Cd2Pb4Se3S3 (P1); DFT-HSE06; calculated band gap: 1.53 eV
Sn3Cu7Co2 (#156); DFT (LDA); calculated band gap: 0.00 eV
SrCsCO3F (#187); DD-PBE0; calculated band gap: 8.17 eV
beta-HgS, -2.4% uniaxial strain along [111]; DFT (LDA); calculated band gap: 0.00 eV; vs lab value: HgS (F-43m): optical gap = 0.54 eV (film, absorption edge from transmission and reflection)
LuCl3 (#59); HSE06+D3; calculated band gap: 5.18 eV
SnCdCu2S4 (#5); DFT-HSE06; calculated band gap: 1.09 eV; vs lab value: SnCdCu2S4 (stannite, I-42m): band gap = 1.24 eV (300 K, direct, average or recommended value)
Ti2I5Br (Amm2), +3% biaxial strain in the (001) plane, other dimensions held; HSE06+D3; calculated band gap: 1.62 eV
Tl2CaPo4 (#139); DFT-HSE06; calculated band gap: 0.00 eV
CuCaOS (#186); DFT-r2SCAN; calculated band gap: 0.00 eV
Al8Cu4Rh3Co (#44), -0.75% biaxial strain in the (001) plane; DFT-r2SCAN; calculated band gap: 0.00 eV
Ag2CaGe2 (#139); DFT-HSE06; calculated band gap: 0.00 eV
GeSe3 (P21/m); SOGGA; calculated band gap: 0.00 eV; vs lab value: GeSe3 (amorphous): optical gap = 2.09 eV (film, PECVD, as-deposited, contains hydrogen, Tauc plot)
C10H6Se2 (P-1), +2% biaxial strain in the (001) plane; HSE06+D3; calculated band gap: 3.19 eV
Mn3As2O8 (#2); GW (G0W0@HSE06) (remark: not the ground state); calculated band gap: 3.97 eV
LiLa2RuO6 (P21/c), +2% uniaxial strain along [100]; TASK; calculated band gap: 1.25 eV
Ge2Te3 (#162), +1.5% uniaxial strain along [0001]; rev-vdW-DF2; calculated band gap: 0.00 eV
InGaN2 (R3m), +3.6% shear strain between [11-20] and [1-100]; HSE06@PBE; calculated band gap: 1.06 eV; vs lab value: In0.5Ga0.5N (alloy, wurtzite, P63mc): band gap = 1.75 eV (film, 295 K, optical absorption)
Al3VTi4 (#139), on the lattice of Ti4VGa3; optB88-vdW; calculated band gap: 0.00 eV
Zn2SiO4 (I-42d), at 7.5 GPa; DFT-HSE06; calculated band gap: 4.94 eV; vs lab value: Zn2SiO4 (willemite, R-3) at ambient pressure: band gap = 5.4 eV
GaCoRuTa (#216), +1% biaxial strain in the (111) plane; HISS; calculated band gap: 0.00 eV
Ge7Si (#115), -1.6% biaxial strain in the (001) plane; GFN1-xTB (tight binding) (remark: doubtful: the gap is so narrow that the bands may be crossed or inverted); calculated band gap: 0.02 eV
Mn3WO6 (R-3), -1.5% uniaxial strain along [11-20]; DFT-HSE06 (remark: not the ground state); calculated band gap: 2.36 eV
Ni4SnSb (P4mm); MS-PBEl; calculated band gap: 0.00 eV
Al3NiPt2 (#115), at 12 GPa; DFT-HSE06; calculated band gap: 0.00 eV
InZnSbTe (#160); PBEsol+D3 (remark: doubtful: the gap is so narrow that the bands may be crossed or inverted); calculated band gap: 0.10 eV
α-PbO (P4/nmm), +2% uniaxial strain along [100], other dimensions held; MN15; calculated band gap: 3.55 eV; vs lab value: unstrained PbO (tetragonal, P4/nmm): band gap = 1.9 eV (indirect)
Ti3TaTl2C2 (P3m1); HISS+SOC; calculated band gap: 0.00 eV
PdAuSc (#123); optB88-vdW; calculated band gap: 0.00 eV
BaRh3Zn2 (P6/mmm), -3.6% biaxial strain in the (0001) plane; DFT-HSE06; calculated band gap: 0.00 eV
hexagonal MoSi2; DFT-HSE06; calculated band gap: 0.55 eV
alpha-B (R-3m), +0.8% biaxial strain in the (11-20) plane; DFT-PBEsol; calculated band gap: 1.29 eV; vs lab value: unstrained B (phase not stated): band gap = 1.5 eV (300 K)
PtCoFeV (#47); DFT-r2SCAN (remark: doubtful); calculated band gap: 0.00 eV